How well do first-principles methods describe C6H5O7PSSn2 (P-1)?

Volume
- calculated, r²SCAN+rVV10: 12.45 Å³/atom
- lab: 12.98 Å³/atom (293 K, diffraction)